First-principles data

monoclinic NaSr₂LaTe₄ (P2/m) by HSE06 -> V/N 35.9 A^3/atom
rhombohedral Al₂AsSb (R3m), -1% strain applied along the [11-20] axis by r2SCAN -> V/N 26.0 A^3/atom
Ta3Pd2 (I4/mmm), +2% biaxial strain in the (001) plane by SevenNet-0 (machine-learned potential) -> V/N 17.3 A^3/atom
B19 VPt by MACE-MPA-0 (machine-learned potential) -> V/N 14.3 A^3/atom [experiment: VPt (P4/mmm): volume = 14.08 Å³/atom (diffraction)]
rock-salt cadmium monoxide, biaxially strained by -1.6% in the (001) plane by LAK -> V/N 13.5 A^3/atom [experiment: unstrained CdO (Fm-3m): volume = 12.94 Å³/atom (diffraction)]
rhombohedral Ba₂SrRuS₆ (R-3) by MACE-MPA-0 (machine-learned potential) (remark: not the ground state) -> V/N 26.4 A^3/atom
Be3HgZn2Te6 (P3m1) by r2SCAN -> V/N 26.6 A^3/atom
hexagonal silicon(IV) oxide (P6₃22), +2.4% strain applied along the [0001] axis by AM05 -> V/N 16.3 A^3/atom [experiment: unstrained SiO2 (P3221): volume = 12.54 Å³/atom (diffraction)]
rhombohedral SrCaO₂ (R-3m), biaxially strained by -4.5% in the (11-20) plane by PET-OMat-S (machine-learned potential) -> V/N 14.9 A^3/atom
La3AlS (Pm-3m) by r2SCAN-L -> V/N 32.7 A^3/atom
monoclinic CaCd₂C₃N₆ (C2/m) by r2SCAN -> V/N 13.7 A^3/atom
tetragonal ZrPd₂Au (I4/mmm), external pressure of 10 GPa by EAM (force field) -> V/N 16.8 A^3/atom
monoclinic HfSn₂Se₆ (C2/m) by rVV10 -> V/N 26.8 A^3/atom
monoclinic Sc₂HfIr₃ (P2/m) by r2SCAN -> V/N 16.9 A^3/atom
hexagonal La₂Zn₂I (P-6m2) by MACE-MPA-0 (machine-learned potential) -> V/N 29.1 A^3/atom
orthorhombic K₂NaH₂F (Cmcm) by PBEsol -> V/N 18.1 A^3/atom
Al6NP5 (Pmm2) by r2SCAN -> V/N 18.5 A^3/atom
Ag7Sn (Fm-3m), +0.5% biaxial strain in the (111) plane by GFN1-xTB (tight binding) -> V/N 18.3 A^3/atom
cubic elemental ruthenium (Pm-3n) by r2SCAN -> V/N 13.9 A^3/atom [experiment: Ru (P63/mmc): volume = 13.57 Å³/atom (diffraction)]
RbAu2AsSe4 (I222), at 1.5 GPa by HSE06 -> V/N 29.0 A^3/atom
rhombohedral Zr₂AlC (R3m) by r2SCAN -> V/N 17.4 A^3/atom
orthorhombic NbRuPdCu (Pmmm) by optB88-vdW -> V/N 14.7 A^3/atom
rhombohedral arsenic, -1% strain applied along the [11-20] axis by rVV10 -> V/N 23.9 A^3/atom [experiment: unstrained As (R-3m): volume = 21.53 Å³/atom (diffraction)]
Co2FeAl (Fm-3m), -3% biaxial strain in the (001) plane by HISS -> V/N 11.2 A^3/atom
trigonal MgCd₂As₂ (P-3m1) by PBEsol -> V/N 21.8 A^3/atom
cubic ZnIr₂Ga (Fm-3m) by MACE-MPA-0 (machine-learned potential) -> V/N 14.0 A^3/atom
tetragonal Sc₂NbZn (P4/mmm), biaxially strained by -1.2% in the (100) plane by HSE06 -> V/N 19.5 A^3/atom
orthorhombic TaW₃ (Immm), biaxially strained by +2% in the (001) plane by EAM (force field) -> V/N 16.7 A^3/atom
Mo3WO12 (Cm), +1.2% biaxial strain in the (001) plane by vdW-DF -> V/N 14.9 A^3/atom
monoclinic Y₆Pt₃Al₂Ga (C2) by HSE06 -> V/N 23.3 A^3/atom
rhombohedral RbNaPtH₂ (R3m) by PBEsol -> V/N 24.2 A^3/atom
tetragonal W₂Mo₂GeSi₇ (P4mm) by BEEF-vdW -> V/N 13.8 A^3/atom